First-principles data

With PBEsol, we obtain for Li4CdN2 [No. 166] a volume per atom of 10.9 A^3/atom.
Calculations on Cd2PtAg [No. 123] with PBEsol yield a volume per atom of 17.4 A^3/atom.
With mBEEF, we obtain for ZrMoC2 [No. 160] a volume per atom of 11.5 A^3/atom.
Calculations on Au3PSe4 [No. 121] with SevenNet-0 (machine-learned potential) yield a volume per atom of 25.3 A^3/atom.
Calculations on AgPbTeF [No. 129] (at 1.5 GPa) with PBEsol yield a volume per atom of 21.3 A^3/atom.
Calculations on ordered Cd0.8Zn0.2Se0.2Te0.8 [No. 160] with r²SCAN+rVV10 yield a volume per atom of 32.0 A^3/atom.
Calculations on hexagonal Sc3In [No. 194] with HSE06 yield a volume per atom of 23.5 A^3/atom. Experimentally, Sc3In (P63/mmc) has a volume of 23.13 Å³/atom (diffraction).
With r2SCAN, we obtain for Sc2InGa3N6 [No. 164] a volume per atom of 10.6 A^3/atom.
Calculations on BaLaSi2Ge2 [No. 164] with r2SCAN yield a volume per atom of 24.7 A^3/atom.
Calculations on Ca3Cu2Zn2P4 [No. 164] (-1.5% uniaxial strain along [0001]) with PET-MAD-S 1.6 (machine-learned potential) yield a volume per atom of 18.5 A^3/atom. In the lab, unstrained Ca3Cu2Zn2P4 (P-3m1) shows a volume of 18.71 Å³/atom (diffraction).
Calculations on Fe7Pd [R-3m] with r2SCAN yield a volume per atom of 12.3 A^3/atom.
With PET-OMAD-S (machine-learned potential), we obtain for HfSSe [No. 62] a volume per atom of 20.5 A^3/atom.
Calculations on LiCuInAlTeS3 [No. 1] with vdW-DF2 yield a volume per atom of 24.6 A^3/atom.
With SevenNet-0 (machine-learned potential), we obtain for ordered Ta0.25Nb0.75 [No. 129] a volume per atom of 18.3 A^3/atom.
With LDA, we obtain for ScBrI2 [Cm] a volume per atom of 38.7 A^3/atom.
With PET-OMat-S (machine-learned potential), we obtain for Mg3Pt2ZnSi2 [P3m1] a volume per atom of 16.7 A^3/atom.
With vdW-DF2, we obtain for ordered Ge0.5Si0.5O2 [No. 65] a volume per atom of 9.3 A^3/atom.
With rev-vdW-DF2, we obtain for Mn [No. 166] a volume per atom of 10.5 A^3/atom. Experimentally, Mn (I-43m) has a volume of 12.21 Å³/atom (298 K, diffraction).
With mBEEF, we obtain for Co2N [No. 58] a volume per atom of 8.7 A^3/atom. When it is measured, the volume is 9.52 Å³/atom (diffraction).
With vdW-DF, we obtain for Na2BaSnBr6 [No. 146] a volume per atom of 36.6 A^3/atom.
With BEEF-vdW, we obtain for Sc4PAsBiSb [P2/m] a volume per atom of 23.0 A^3/atom.
Calculations on Ti4TaCo3 [No. 123] (+1.6% uniaxial strain along [110]) with r2SCAN yield a volume per atom of 14.1 A^3/atom.
With PET-OMat-S (machine-learned potential), we obtain for ferroelectric LiNbO3 [R3c] (+1% biaxial strain in the (11-20) plane) a volume per atom of 11.2 A^3/atom. Experimentally, unstrained LiNbO3 (R3c) has a volume of 10.62 Å³/atom (293 K, diffraction).
With AM05, we obtain for ordered Na0.5Li0.5BeSb [No. 164] (+3.6% uniaxial strain along [11-20]) a volume per atom of 20.0 A^3/atom.